Calculated properties

When orthorhombic Co4 Ir2 Nb1 W1 (space group Amm2) is calculated with LDA, the density of states within about 0.2 eV of the Fermi level is 0.812 states/eV per atom and the largest spin moment on one atom is 0.000 μB.
When YLuAl2O6 (space group P-3m1) (+1.6% biaxial strain in the (10-10) plane, other dimensions held) is calculated with mBJ, the calculated band gap is 5.24 eV.
We ran PBE+U on hexagonal Fe1 I3 O9 (space group P63) and found that its largest spin moment on one atom is 4.310 μB. In the lab, it shows an ordered moment of 4.08 μB (for Fe, 1.6 K, neutron powder diffraction).
When Ta2O5 (space group Cmmm) is calculated with PBE, the volume is 14.0 Å³/atom. When Ta2O5 (Pmmm) is measured, the volume is 12.73 Å³/atom (diffraction).
We ran GFN1-xTB (tight binding) on monoclinic Pb2 Se4 Si1 (space group P21/c) and found that its volume is 25.4 Å³/atom. In the lab, Pb2 Se4 Si1 (P21/c) shows a volume of 27.97 Å³/atom (diffraction).
We ran PBE on rhombohedral Ag1 Au1 Bi2 Cd2 (space group R3m) and found that its density is 9.907 g/cm³, its mean distance to the nearest neighbour is 2.952 Å, its lattice constant a is 4.831 Å, its lattice constant c is 23.58 Å and its mean distance from the Bi site to its 4 nearest neighbours is 2.955 Å.
When trigonal Ga3 P1 Sb2 (space group P3m1) is calculated with PBEsol+D3(BJ), the density of states within about 0.2 eV of the Fermi level is 0.046 states/eV per atom.
When PbZnSSe (space group P-6m2) is calculated with optB88-vdW, the volume is 30.6 Å³/atom.
When orthorhombic ordered Sn0.5Ge0.25Si0.25O2 (space group Cmmm) (-1.2% uniaxial strain along [001]) is calculated with PBEsol, the static permittivity is 13.0.
When an ultrathin sheet of S1 Se1 W1 (-1.5% biaxial strain in its plane) is calculated with PBEsol, the energy relative to the unstrained cell is 7.653 meV/atom and the mean in-plane stress, positive in tension is -2.699 N/m.
We ran PBEsol on L12 Fe3Ni (space group Pm-3m) (-2.4% biaxial strain in the (111) plane) (remark: doubtful) and found that its mean Fermi velocity is 2.412 10⁵ m/s and its energy relative to the unstrained cell is 17.72 meV/atom.
We ran MS2 on zinc-blende GaP (space group F-43m) and found that its volume is 20.7 Å³/atom. In the lab, GaP (F-43m) shows a volume of 20.24 Å³/atom (diffraction).